{"compound": "CoNiSi2 (010)", "space_group": "Pmn2_1", "system": "10.3-Å-thick slab", "method": "GGA-PBEsol", "surface energy [J/m2]": 2.9}
{"compound": "GaAs (0001)", "space_group": "R-3m", "system": "6.7-Å-thick slab", "method": "PBE0@PBE", "IP [eV]": 5.3, "measured": "GaAs (F-43m): ionisation energy = 5.4 eV"}
{"compound": "ordered GaSe0.75S0.25", "space_group": "P3m1", "system": "neutral V_S, 32-atom simulation cell, with respect to the elemental phases", "method": "r²SCAN+rVV10", "remark": "doubtful: it includes the strain energy of another functional's geometry", "formation energy [eV]": 3.7}
{"compound": "NaSr2O6Cl", "space_group": "Fm-3m", "method": "PBE+D3(BJ)", "volume per atom [Å3/atom]": 12}
{"compound": "Pb4S2SeTe", "space_group": "C2/m", "method": "PET-OMat-S (machine-learned potential)", "polycrystalline shear modulus in the Voigt-Reuss-Hill approximation [GPa]": 21.83, "Young's modulus (Voigt–Reuss–Hill average) [GPa]": 56.73, "VRH Poisson's ratio": 0.299, "longitudinal wave velocity of the polycrystalline aggregate [km s⁻¹]": 3.152, "polycrystalline transverse sound velocity [km s⁻¹]": 1.687, "ΘD (elastic) [K]": 181.1}
{"compound": "Sn2SiGe3", "space_group": "P3m1", "system": "neutral V_Ge (next to 1 Ge and 3 Si), 24-atom simulation cell, with respect to the elemental phases", "method": "r²SCAN", "remark": "doubtful: it includes the strain energy of another functional's geometry", "formation energy [eV]": 1.8}
{"compound": "marcasite CrSb2", "system": "Sn_Sb, 1/16 substitution", "method": "vdW-DF-cx", "remark": "not the ground state", "electronic density of states near the Fermi level (within about 0.4 eV) [states/eV per atom]": 0.507, "spin polarization near EF [%]": -8.93, "net spin magnetic moment per cell [Bohr magnetons]": 23.51, "maximum atom-resolved spin moment [Bohr magnetons]": 3.024}
{"compound": "HfZr2Ti3H6", "space_group": "Pm", "method": "r²SCAN", "remark": "doubtful: it includes the strain energy of another functional's geometry", "excess enthalpy over a mechanical mixture of Pm ZrTiH2 and Pm HfTiH2 [meV per atom]": 1.344}
{"compound": "α-Si3N4", "system": "C_N (site 4 of 4), 1/16 substitution", "method": "GGA-PBEsol", "net spin magnetic moment per cell [Bohr magnetons]": 1, "maximum atom-resolved spin moment [Bohr magnetons]": 0.228}
{"compound": "NbWCN", "space_group": "Cm", "method": "DFT-LDA", "smallest interatomic separation [Å]": 2.160}
{"compound": "minrecordite CaZnC2O6", "method": "PBE+D3(BJ)", "volume per atom [Å3/atom]": 11}
{"compound": "ordered Cs0.25Rb0.75H", "space_group": "Pm-3m", "method": "r²SCAN", "volume per atom [Å3/atom]": 29}
{"compound": "2H-SnS2", "space_group": "P-3m1", "system": "freestanding sheet, 1-layer-thick film", "method": "HSE06@PBE", "IP [eV]": 7.3, "measured": "SnS2 (P-3m1): ionisation energy = 6.54 eV"}
{"compound": "PtNiCu6", "space_group": "P4/mmm", "system": "Ga substituting for Ni, 1 in 4", "method": "GGA-PBEsol", "remark": "doubtful: it includes the strain energy of another functional's geometry", "substitution energy [eV]": -0.9}
{"compound": "CuPt-ordered GaP0.5As0.5 (11-20)", "system": "6.0-Å-thick slab", "method": "GGA-PBE", "surface energy [J/m2]": 0.7}
{"compound": "coesite (SiO2)", "space_group": "C2/c", "method": "r²SCAN", "unit-cell edge length a [Å]": 7.149, "b-axis lattice constant [Å]": 12.40, "c-axis lattice parameter [Å]": 7.138, "measured": "a = 8.711, b = 4.864, c = 10.714 Å (moganite, monoclinic I2/a, 100 K, synchrotron X-ray powder diffraction, on the paper's own axes)"}
{"compound": "cubic LaOF (110)", "space_group": "F-43m", "system": "10.2-Å-thick slab", "method": "GGA-PBE", "IP [eV]": 4.7}
{"compound": "LaRhGe3", "space_group": "I4mm", "method": "r²SCAN", "unit-cell edge length a [Å]": 4.436, "c-axis lattice parameter [Å]": 10.08, "measured": "a = 4.419, c = 10.049 Å (body-centred tetragonal, non-centrosymmetric, 300 K, powder XRD)"}
{"compound": "Bi2Sb2SeS3Te2", "system": "neutral S vacancy (site 1 of 3) in a sheet, 20-atom cell, from the pure elements", "method": "SevenNet-0 (machine-learned potential)", "formation energy [eV]": 1.0}
{"compound": "InAl3C3", "space_group": "P-6m2", "system": "N_C (4-fold site), 1/12 substitution", "method": "GGA-PBEsol", "substitution energy [eV]": -3.0}
{"compound": "CoPd3Si8", "space_group": "Pmmm", "method": "GGA-PBEsol", "E_form [eV atom⁻¹]": -0.4}
{"compound": "SnSi2Ge3 (100)", "space_group": "I-4m2", "system": "H-terminated 8.1 Å slab", "method": "PET-OMat-S (machine-learned potential)", "γ (relative to bulk and molecular H2) [J/m2]": 0.178}
{"compound": "PdNb2Se3S3", "system": "sheet", "method": "r²SCAN", "remark": "doubtful", "work function φ [eV]": 5.3}
{"compound": "SrI2 (100)", "space_group": "Pnma", "system": "18.9-Å-thick slab", "method": "PET-OMAD-S (machine-learned potential)", "surface energy [J/m2]": 0.1}